## Mg₃Au₂Ag₃ (space group No. 189)
SevenNet-0 (machine-learned potential) results
B0: 68 GPa

## InAl₅ (space group No. 123)
PET-OMAD-S (machine-learned potential) results
B0: 66 GPa

## anticotunnite lithium sulphide, (100) plane strained biaxially by -1%
r²SCAN results
remark: doubtful: two programs disagree under PBEsol
cell length c: 7.151 Å
average nearest-neighbor distance ⟨dNN⟩: 2.409 Å

## CaMgLuWO₆ (space group No. 8)
SevenNet-0 (machine-learned potential) results
remark: without LO-TO splitting
ω_max(Γ): 775 cm^-1

## CoCr₂SnO₆ (space group No. 146)
HISS results
calculated energy gap: 5.2 eV

## GeSbSe₃ (space group No. 148)
r²SCAN+D3(BJ) results
remark: without LO-TO splitting
ω_max(Γ): 324 cm^-1

## BaScSn (space group No. 129)
WC results
density of states within about 0.2 eV of the Fermi energy: 1.287 states/eV per atom

## MgHfSe₃ (space group No. 148)
PET-OMat-S (machine-learned potential) results
B0: 60 GPa

## rock-salt yttrium monoarsenide
HSE results
mean atomic volume: 25 Å³/atom
experiment: volume = 24.21 Å³/atom (diffraction)

## NbWAl (space group No. 107)
GGA-PBEsol results
B0: 192 GPa

## Zn₄RhCu (space group No. 139)
r²SCAN results
mean atomic volume: 16 Å³/atom

## LiAg₂Al (space group No. 225)
HSE results
calculated energy gap: 0.0 eV